DFT results

In2Ga5P7 in #8, Hf atom occupying an In lattice site (Hf_In) (site 2 of 2), 1 of 4 replaced | PBEsol (remark: doubtful: it relaxed to a cell whose proportions differ from the given one's by over 8%) | total magnetic moment per cell: 0.252 Bohr magnetons | largest local magnetic moment (spin contribution): 0.074 Bohr magnetons
HfTi7N4 in Imm2 | PBEsol | mean density of states in a window of roughly ±0.4 eV centred on E_F: 0.498 states/eV per atom
TaRu3 in P63/mmc | MACE-MPA-0 (machine-learned potential) | ΔH_f: -0.20 eV/atom
IrCu3 (10-10) surface in #194, 13.4 Å thick layer | optB86b-vdW | vacuum work function: 5.30 eV
MgCd3SeTe3 in #38, neutral missing Te atom (v_Te) (next to 3 Cd and 1 Mg), 32-atom supercell, referenced to the pure elements | PBEsol | formation energy E_f: 2.68 eV
Zr2TaMoC4 in #10 | r2SCAN | mean density of states in a window of roughly ±0.4 eV centred on E_F: 0.317 states/eV per atom
Ni2Ge in #194, Mn atom occupying a Ge lattice site (Mn_Ge), 1 of 12 replaced | r2SCAN | length of lattice vector a: 3.988 angstrom | lattice parameter c: 5.024 angstrom | average nearest-neighbor distance at the 11-coordinate dopant site: 2.547 angstrom | relative change in mean atomic volume: 0.216 %
LaTa2SiGeC in P4mm | r2SCAN | D_calc: 9.497 g cm⁻³ | average nearest-neighbour interatomic distance: 2.372 angstrom | average distance from Si to its 5 nearest neighbors: 2.632 angstrom | average distance from Ge to its 5 nearest neighbors: 2.706 angstrom
ZnCdO4 in #14 | WC | isotropic aggregate V_P: 5.758 km/s | shear sound speed (polycrystalline): 2.833 km/s | Θ_D (elastic): 426.2 K
YZrB4 in #191 | HSE06 | mean density of states in a window of roughly ±0.2 eV centred on E_F: 0.190 states/eV per atom
AgP2VS6, Mg atom occupying a P lattice site (Mg_P) in a sheet, 1 of 4 replaced | HSE06 (remark: not the ground state) | substitution energy E_sub: 1.30 eV
TiAlN2 (11-20) surface in #166, 8.7 Å thick layer | r2SCAN | surface energy γ: 3.12 J/m^2
RbLaS2 (11-20) surface in #166, 4.3 Å thick layer | GW (G0W0 from r2SCAN) (remark: doubtful) | calculated bandgap: 5.49 eV [expt.: RbLaS2 (R-3m): band gap 3.84 eV (doped, band edge in photoluminescence excitation)]
In3GaSe4 in #160, Cd atom occupying an In lattice site (Cd_In) (site 2 of 3), 1 of 12 replaced | r2SCAN+D3(BJ) | calculated largest energy gap near the Fermi level: 0.420 eV | calculated highest occupied to lowest unoccupied eigenvalue gap: 0.000 eV
NiGeO3 (11-20) surface in #148, 4.9 Å thick layer | PBEsol | ionisation energy: 6.11 eV
In2S2Se (001) surface in #15, 14.9 Å thick layer | LDA | E_vac − E_CBM: 5.79 eV
Al2O3 in #60, As atom occupying an O lattice site (As_O) (site 1 of 2), 1 of 24 replaced | SCAN+rVV10 | calculated largest energy gap near the Fermi level: 2.206 eV | calculated highest occupied to lowest unoccupied eigenvalue gap: 0.989 eV [expt.: undoped Al2O3 (phase not stated): band gap 8.8 eV (direct)]
LaAgZn2 (001) surface in #62, 10.2 Å thick layer | r2SCAN | surface energy γ: 0.90 J/m^2
In2GaTe3 (100) surface in #12, 12.8 Å thick layer | MACE-MPA-0 (machine-learned potential) | surface energy γ: 0.14 J/m^2
Nb5Ga4 in #193 | r2SCAN | length of lattice vector a: 7.958 angstrom | lattice parameter c: 5.437 angstrom [expt.: a = 7.962, c = 5.441 Å (diffraction)]
Ti6PdAu in #200, Zn atom occupying a Pd lattice site (Zn_Pd), 1 of 4 replaced | r2SCAN | substitution energy E_sub: 0.74 eV
Ca3NiAl3Si2 (10-10) surface in #189, 5.9 Å thick layer | r2SCAN+rVV10 | vacuum work function: 3.41 eV
Zr2Si (001) surface in #139, 7.6 Å thick layer | r2SCAN+SOC | surface energy γ: 1.85 J/m^2
RbCdBiBr2Cl4 in #5 | HSE06 | calculated bandgap: 4.74 eV